Simulation summary

r²SCAN+rVV10 run on Ca2Ge (Pnma) finished: V/N = 27 Å³ per atom; vs experiment: Ca2Ge (P63mc): volume 31.39 Å³/atom (diffraction)
r²SCANh run on TlTiTaO₅ (#62) finished: V/N = 14 Å³ per atom
rev-vdW-DF2 run on AgNO₃ (#161) finished: V/N = 13 Å³ per atom; vs experiment: AgNO3 (Pbca): volume 12.97 Å³/atom (diffraction)
r²SCAN run on GaMo₄Se₈ (#216) finished: V/N = 21 Å³ per atom; vs experiment: volume 20.42 Å³/atom (300 K, diffraction)
r²SCAN run on Zn₃TeS₂ (#9) finished: V/N = 22 Å³ per atom
r²SCAN run on FeIn₃ (#136) finished: V/N = 22 Å³ per atom
r²SCAN+rVV10 run on Ho₆HgS₄ (#63) finished: V/N = 22 Å³ per atom
HSE06 run on cubic BaCeO₃ finished: V/N = 17 Å³ per atom; vs experiment: BaCeO3 (Pnma): volume 17.02 Å³/atom (298 K, diffraction)